Calculated properties

r2SCAN gives hexagonal FeMnP a bulk modulus of 189 GPa.
HSE06 gives SnNaP (space group R3m) a computed band gap of 1.17 eV. In experiments on SnNaP (P63mc), the optical gap is 0.95 eV (from a Tauc plot for an indirect gap, at an unstated temperature, by diffuse reflectance).
RPBE gives a (0001) slab of AuNi6Ge2 (space group P-3m1) (slab: large) an adsorption energy of H by RPBE of -0.79 eV, an adsorption energy of Cl by RPBE of -1.17 eV and an adsorption energy of H less that of Cl by RPBE of 0.37 eV.
r2SCAN+D4 gives Pr7O8Te2 (space group I4mm) a volume of 22.0 Å³ per atom.